First-principles data

We ran DFT (PBEsol) on wurtzite AlN (space group P63mc) (at 3 GPa) and found that its volume is 10.3 Å³/atom. Experimentally, AlN (P63mc) at ambient pressure has a volume of 10.43 Å³/atom (diffraction).

When cubic WV₂Ru (space group Fm3̄m) is calculated with PET-OMAD-S (machine-learned potential), the volume is 13.6 Å³/atom.

We ran WC on AlB2-type ScB₂ and found that its volume is 9.9 Å³/atom. In the lab, it shows a volume of 10.08 Å³/atom (diffraction).

When tetragonal ordered AlP₀.₂₅As₀.₇₅ (space group I4̄2m) is calculated with PET-OMAD-S (machine-learned potential), the volume is 22.2 Å³/atom.

When trigonal ordered Si₀.₅Sn₀.₅ (space group P3m1) is calculated with PET-OMAD-S (machine-learned potential), the volume is 26.9 Å³/atom.

When hexagonal Os (space group P6₃/mmc) (under 3 GPa) is calculated with PET-OMAD-S (machine-learned potential), the volume is 13.8 Å³/atom. Experiment gives Os (P63/mmc) at ambient pressure a volume of 13.98 Å³/atom (diffraction).

We ran PET-OMAD-S+D3(BJ) (machine-learned potential) on tetragonal ordered Sn₀.₅Ge₀.₅O₂ (space group I4̄m2) and found that its volume is 12.0 Å³/atom.

When Mg3As2 (space group C2/m) is calculated with optB88-vdW, the volume is 21.8 Å³/atom. Experiment gives Mg3As2 (Pn-3m) a volume of 22.70 Å³/atom (diffraction).

When rock-salt ZrN (under 5 GPa) is calculated with DFT (PBEsol), the volume is 11.6 Å³/atom. Experimentally, ZrN (Fm-3m) at ambient pressure has a volume of 11.99 Å³/atom (diffraction).

When half-Heusler MgCuSn is calculated with PET-OMAD-S (machine-learned potential), the volume is 19.4 Å³/atom. Experimentally, it has a volume of 20.09 Å³/atom (diffraction).

When zinc-blende BeS is calculated with DFT (PBE), the volume is 14.6 Å³/atom.

When W3Mo (space group P42/mmc) is calculated with DFT (PBEsol), the volume is 15.9 Å³/atom.

We ran DFT-LDA on L21 ScPd₂Al and found that its volume is 15.2 Å³/atom.

When GaAs (uniaxially strained by -1.5% along [001]) is calculated with GFN1-xTB (tight binding), the volume is 24.0 Å³/atom. Experiment gives unstrained GaAs (F-43m) a volume of 22.59 Å³/atom (diffraction).

We ran optB88-vdW on hcp Re (space group P6₃/mmc) (under 5 GPa) and found that its volume is 14.8 Å³/atom. Experiment gives Re (P63/mmc) at ambient pressure a volume of 14.71 Å³/atom (diffraction).

We ran DFT (PBEsol) on galena (PbS) (space group Fm-3m) (at 3 GPa) and found that its volume is 24.5 Å³/atom. In experiments on PbS (Fm-3m) at ambient pressure, the volume is 26.06 Å³/atom (250 K, diffraction).

When wurtzite ZnS (space group P6₃mc) (ε_biax = +0.8% in the (0001) plane) is calculated with DFT (PBE), the volume is 20.5 Å³/atom. In the lab, unstrained ZnS (P63mc) shows a volume of 19.81 Å³/atom (diffraction).

When rock-salt NbC is calculated with DFT (PBE), the volume is 11.3 Å³/atom. When NbC (Fm-3m) is measured, the volume is 11.16 Å³/atom (diffraction).

We ran r2SCAN meta-GGA on zinc-blende CdTe (space group F-43m) and found that its volume is 35.3 Å³/atom. Experiment gives CdTe (F-43m) a volume of 34.01 Å³/atom (diffraction).

We ran PET-OMat-S (machine-learned potential) on BaS3 (space group P-421m) (-2% biaxial strain in the (110) plane) and found that its volume is 25.0 Å³/atom. Experimentally, unstrained BaS3 (P21212) has a volume of 24.16 Å³/atom (diffraction).

When B2 NiAl (space group Pm3̄m) (under 2.5 GPa) is calculated with DFT (PBE), the volume is 12.0 Å³/atom. Measurements on NiAl (Pm-3m) at ambient pressure find a volume of 11.96 Å³/atom (diffraction).

We ran r2SCAN meta-GGA on B2 TiRu (space group Pm3̄m) (under 3 GPa) and found that its volume is 14.3 Å³/atom. When TiRu (Pm-3m) at ambient pressure is measured, the volume is 14.47 Å³/atom (diffraction).

We ran PET-OMAD-S (machine-learned potential) on half-Heusler TiCoSb (space group F4̄3m) (ε_biax = +2.4% in the (001) plane) and found that its volume is 16.9 Å³/atom.

When tetragonal BaO2 (space group I4/mmm) is calculated with PET-OMAD-S (machine-learned potential), the volume is 16.2 Å³/atom. Measurements on BaO2 (I4/mmm) find a volume of 16.33 Å³/atom (diffraction).